Calculated properties

Nb2Mn4Ga3C3 (space group Cmcm) / r²SCAN / total magnetic moment per atom 0.92 Bohr magnetons per atom
KNiMoO₄F (space group C2/c) / r²SCAN / total magnetic moment per atom 0.00 Bohr magnetons per atom
Ag₂CuPS₄ (space group I4̄) / r²SCAN / total magnetic moment per atom 0.00 Bohr magnetons per atom
Cu₆In (space group Fm3̄m) / r²SCAN / total magnetic moment per atom 0.00 Bohr magnetons per atom
Ta₂TcO₇ (space group I4̄m2) / r²SCAN / total magnetic moment per atom 0.00 Bohr magnetons per atom
SrRu2Te5 (space group Pca21) / r²SCAN / total magnetic moment per atom 0.00 Bohr magnetons per atom
Sr₃AsN (space group Pnma) / r²SCAN / total magnetic moment per atom 0.00 Bohr magnetons per atom
Li₈AsCl₅ (space group C2/m) / r2SCAN+rVV10 / total magnetic moment per atom 0.00 Bohr magnetons per atom
beta-brass (CuZn) (space group Pm3̄m) / r²SCAN / total magnetic moment per atom 0.00 Bohr magnetons per atom
CsGaTe₂ (space group C2/c) / r²SCAN / total magnetic moment per atom 0.00 Bohr magnetons per atom
RuO₃ (space group Immm) / r2SCAN+rVV10 / total magnetic moment per atom 0.09 Bohr magnetons per atom
AlSnTaO₆ (space group Pnc2) / r2SCAN+rVV10 / total magnetic moment per atom 0.00 Bohr magnetons per atom
As7TeO20 (space group C2) / r²SCAN / total magnetic moment per atom 0.00 Bohr magnetons per atom
HfNbNi₂ (space group Pm) / r²SCAN / total magnetic moment per atom 0.00 Bohr magnetons per atom
Fe2AsP (space group P21/m) / GGA-PBEsol / total magnetic moment per atom 0.00 Bohr magnetons per atom
Mg₂B₅ (space group C2/m) / r²SCAN / total magnetic moment per atom 0.00 Bohr magnetons per atom
FeCuSb (space group R3m) / r²SCAN / total magnetic moment per atom 0.00 Bohr magnetons per atom; vs expt.: FeCuSb (P4/nmm): saturation moment per atom 0.5667 μB (polycrystal, 2 K, SQUID magnetometry)
AgGa₄P₃Se₂ (space group C2/c) / r2SCAN+rVV10 / total magnetic moment per atom 0.00 Bohr magnetons per atom
Y₂NiSnSe₆ (space group Pnma) / r²SCAN / total magnetic moment per atom 0.00 Bohr magnetons per atom
Mn₃SiO₈ (space group Pmc2₁) / r2SCAN+U / total magnetic moment per atom 0.00 Bohr magnetons per atom
BaAgZnO3 (space group Cmc21) / r²SCAN / total magnetic moment per atom 0.00 Bohr magnetons per atom
LiCd₂GaTe₄ (space group I4̄2m) / r2SCAN+rVV10 / total magnetic moment per atom 0.00 Bohr magnetons per atom
Li₃PO₄ (space group P4̄3n) / r²SCAN / total magnetic moment per atom 0.00 Bohr magnetons per atom
VCrMn₄Co₆B₆ (space group Pm) / r²SCAN / total magnetic moment per atom 1.10 Bohr magnetons per atom